Computed values

[SevenNet-0 (machine-learned potential)] cubic NbSrO3 (Pm-3m): volume per atom = 13.7 Å3/atom [expt.: NbSrO3 (Pnma): volume 13.07 Å³/atom (diffraction)]
[SevenNet-l3i5 (machine-learned potential)] Ti3Co3GeSi2 (P-62m), at 12 GPa: volume per atom = 12.4 Å3/atom
[DFT (r2SCAN)] tetragonal Ti8N5 (P-4m2), -0.75% isotropic strain within the (100) plane: volume per atom = 11.5 Å3/atom
[DFT (PBEsol)] cubic SnTiBa2O6 (Fm-3m): volume per atom = 13.3 Å3/atom
[rSCAN] rock-salt lithium bromide, pressurized to 6 GPa: volume per atom = 17.7 Å3/atom [expt.: LiBr (Fm-3m) at ambient pressure: volume 20.81 Å³/atom (diffraction)]
[EAM (force field)] tetragonal Ni9PtFe2 (P4/mmm), +1% isotropic strain within the (001) plane: volume per atom = 11.2 Å3/atom
[DFT (r2SCAN)] Sc2Ga2AlN5 (C2/m): volume per atom = 10.1 Å3/atom
[Stillinger-Weber (force field)] trigonal ZnCd3Se4 (P3m1), +1.5% axial strain in the [11-20] direction: volume per atom = 26.5 Å3/atom
[DFT (PBEsol)] Cd4S2SeTe (Cm), -1% biaxial strain in the (001) plane: volume per atom = 27.4 Å3/atom
[PW91] rhombohedral Co2LaSi (R-3m): volume per atom = 17.4 Å3/atom
[GFN1-xTB (tight binding)] rhombohedral CSi3 (R3m): volume per atom = 16.2 Å3/atom
[DFT (PBEsol)] delta′-dititanium nitride, -2% isotropic strain within the (100) plane: volume per atom = 12.0 Å3/atom [expt.: unstrained Ti2N (I41/amd): volume 12.58 Å³/atom (diffraction)]
[DFT (PBEsol)] orthorhombic FeCo (Pmm2), -1% isotropic strain within the (001) plane: volume per atom = 10.7 Å3/atom [expt.: unstrained FeCo (Pm-3m): volume 11.66 Å³/atom (diffraction)]
[PET-MAD-S 1.6+D3(BJ) (machine-learned potential)] beta-anhydrous magnesium chloride: volume per atom = 22.0 Å3/atom [expt.: volume 22.68 Å³/atom (diffraction)]
[DFT (PBE)] cubic thallium tantalum selenide (I-43m): volume per atom = 32.7 Å3/atom
[PET-OMAD-S (machine-learned potential)] chalcopyrite CuBS2, +1.2% isotropic strain within the (001) plane: volume per atom = 13.9 Å3/atom
[rVV10] tetragonal Al4Ni3Ag (P4/mmm): volume per atom = 13.3 Å3/atom
[PET-OMAD-S (machine-learned potential)] tetragonal PbSi4Ge5 (I-4m2), -2% isotropic strain within the (001) plane: volume per atom = 22.5 Å3/atom
[PET-OMat-S (machine-learned potential)] Ga2Al2SbAs3 (Amm2), -0.75% uniaxial strain along [010]: volume per atom = 25.1 Å3/atom
[PET-OMat-S (machine-learned potential)] orthorhombic lithium nitridoferrate(III) (Ibam), +0.5% axial strain in the [010] direction: volume per atom = 9.1 Å3/atom
[GFN1-xTB (tight binding)] 8H-carborundum, -4.5% axial strain in the [0001] direction: volume per atom = 10.9 Å3/atom [expt.: unstrained SiC (8-layer polytype, P63mc): volume 10.34 Å³/atom (diffraction)]
[GFN1-xTB (tight binding)] WMo2ReS8 (P-6m2) (remark: doubtful: it relaxed to a cell whose proportions differ from the given one's by over 8%): volume per atom = 17.5 Å3/atom
[DFT (r2SCAN)] tetragonal Mg2RbAsSe (I-4m2): volume per atom = 32.1 Å3/atom
[DFT (r2SCAN)] rhombohedral silver chromium disulfide (R3m): volume per atom = 18.3 Å3/atom [expt.: volume 18.11 Å³/atom (diffraction)]
[DFT (r2SCAN)] rhombohedral SnGeSi12 (R3m): volume per atom = 21.2 Å3/atom
[DFT (PBEsol)] orthorhombic TiHfSr2O6 (Amm2), Amm2 starting geometry: volume per atom = 13.0 Å3/atom
[DFT (r2SCAN)] monoclinic Al3Sc2YN6 (Cm): volume per atom = 10.7 Å3/atom
[EAM (force field)] PtAgCu2 (R-3m), -0.8% uniaxial strain along [0001]: volume per atom = 13.8 Å3/atom
[PBE+D3(BJ)] monoclinic MoWTe4 (Pm), -3% isotropic strain within the (001) plane: volume per atom = 24.1 Å3/atom
[DFT (PBEsol)] rhombohedral divanadium trioxide (R-3m), +0.8% isotropic strain within the (0001) plane: volume per atom = 18.2 Å3/atom [expt.: unstrained V2O3 (R-3c): volume 9.88 Å³/atom (diffraction)]
[DFT (PBEsol)] cubic NiTlCs2F6 (Fm-3m): volume per atom = 17.5 Å3/atom
[DFT (r2SCAN)] CsCl-type RuZr: volume per atom = 17.3 Å3/atom [expt.: volume 17.21 Å³/atom (diffraction)]